tetragonal AlSiTa4 (I422) | DFT (PBEsol) | average volume per atom 16.3 Å³/atom
trigonal Br6Cs2MnSr (P-3m1) | PET-OMat-S (machine-learned potential) | average volume per atom 41.1 Å³/atom
Zr3GeO8 (I-42m), -2% biaxial strain in the (110) plane | DFT (r2SCAN) | average volume per atom 10.7 Å³/atom; vs experimental value: unstrained Zr3GeO8 (I-42m): volume 10.91 Å³/atom (diffraction)
tetragonal AuNiSn (I4/mmm) | HSE12s | average volume per atom 17.2 Å³/atom
trigonal MgO3Zn2 (P3m1), P = 5 GPa | rigid-ion Morse (force field) | average volume per atom 11.4 Å³/atom
rhombohedral arsenic trioxide (R3m) | SevenNet-l3i5+D3(BJ) (machine-learned potential) | average volume per atom 18.7 Å³/atom; vs experimental value: As2O3 (P21/c): volume 15.41 Å³/atom (diffraction)
tetragonal tungsten trioxide (P4/nmm), -2.4% (100) biaxial strain | MS-PBEl | average volume per atom 13.9 Å³/atom; vs experimental value: unstrained WO3 (P4/nmm): volume 13.83 Å³/atom (diffraction)
monoclinic HKO2Se (P2_1/m) | DFT (r2SCAN) | average volume per atom 17.2 Å³/atom
rhombohedral ordered BeCd0.5Zn0.5Se2 (R3m) | MS-PBEl | average volume per atom 21.6 Å³/atom
MgSiO3 post-perovskite (Cmcm), -1% uniaxial strain along [010] | PET-OMat-S+D3(BJ) (machine-learned potential) | average volume per atom 8.1 Å³/atom; vs experimental value: unstrained MgSiO3 (Pbca): volume 10.41 Å³/atom (diffraction)
La6Te4SO (C2/m), at 8 GPa | PET-MAD-S 1.6 (machine-learned potential) | average volume per atom 26.6 Å³/atom
rhombohedral Cl6Na2PbSr (R3) | MACE-MPA-0 (machine-learned potential) | average volume per atom 29.9 Å³/atom
Rb2H2Te (C2/c), -0.8% biaxial strain in the (100) plane | PET-OMat-S (machine-learned potential) | average volume per atom 31.7 Å³/atom
trigonal MoNb2P4Ta (P3m1) | HISS | average volume per atom 15.1 Å³/atom
orthorhombic HfNSc2 (Immm), +2.4% (001) biaxial strain | DFT (r2SCAN) | average volume per atom 18.8 Å³/atom
monoclinic CGeSi6Sn4 (C2), +2.4% (001) biaxial strain | hybrid DFT (HSE06) | average volume per atom 23.2 Å³/atom
MgNbOsGa (F-43m) | CAM-B3LYP | average volume per atom 15.3 Å³/atom
tetragonal Au2HgSnTe4 (I-42m) | r²SCAN+SOC | average volume per atom 33.1 Å³/atom
tetragonal Hf2MnRh (P4/mmm) | DFT (LDA) | average volume per atom 15.2 Å³/atom
TiNb3Al4 (Pm) | DFT (PBEsol) | average volume per atom 16.3 Å³/atom
CaZn2Ge2 (Fmmm) | PET-MAD-S 1.6 (machine-learned potential) | average volume per atom 19.3 Å³/atom; vs experimental value: CaZn2Ge2 (I4/mmm): volume 19.23 Å³/atom (diffraction)
B31 nickel monosilicide, +2.25% [010] uniaxial strain | hybrid DFT (HSE06) | average volume per atom 11.9 Å³/atom; vs experimental value: unstrained NiSi (Pnma): volume 12.09 Å³/atom (diffraction)
cubic CuNi4Zr (F-43m) | MS-B86bl | average volume per atom 12.3 Å³/atom
Sr6HfO8 (Fm-3m) | DFT (PBEsol) | average volume per atom 17.1 Å³/atom